r2SCAN meta-GGA run on SnPdPrH2 [P6_3/mmc, No. 194] finished: volume = 16 Å^3/atom
r2SCAN meta-GGA run on LuMg4Al3Cr4S16 [P2/m] finished: volume = 19 Å^3/atom
r2SCAN meta-GGA run on HgSc3O [Pm-3m, No. 221] finished: volume = 17 Å^3/atom
r2SCAN meta-GGA run on Ti9Zr27BN35 [Cm, No. 8], spin polarization neglected finished: volume = 11 Å^3/atom
r2SCAN meta-GGA run on Cd3V2O8 [Cmce] finished: volume = 13 Å^3/atom
r2SCAN+rVV10 run on Cd2CuBSe4 [I-4, No. 82] finished: volume = 22 Å^3/atom
HSE06 hybrid DFT run on TiGdO3 [Pnma, No. 62] finished: volume = 12 Å^3/atom
r2SCAN+rVV10 run on Mn2LaGeN [Cmcm, No. 63] finished: volume = 16 Å^3/atom
r2SCAN meta-GGA run on BeZnO2 [I-42d, No. 122] finished: volume = 9 Å^3/atom
r2SCAN meta-GGA run on Cd7CaO8 [P-6m2, No. 187] finished: volume = 15 Å^3/atom
r2SCAN meta-GGA run on MoScN2 [P6_3/mmc, No. 194] finished: volume = 10 Å^3/atom
r2SCAN meta-GGA run on NiBaSi2 [Pmmn, No. 59] finished: volume = 21 Å^3/atom
r2SCAN meta-GGA run on α-magnesium sulphate finished: volume = 11 Å^3/atom [expt.: volume = 11.03 Å³/atom (300 K, diffraction)]
r2SCAN meta-GGA run on ZrMnSi [Pnma] finished: volume = 16 Å^3/atom
r2SCAN+rVV10 run on AuK2Sb [Cmcm, No. 63] finished: volume = 33 Å^3/atom
r2SCANh run on PrRbTe4 [P4/nbm, No. 125] finished: volume = 38 Å^3/atom [expt.: volume = 36.39 Å³/atom (diffraction)]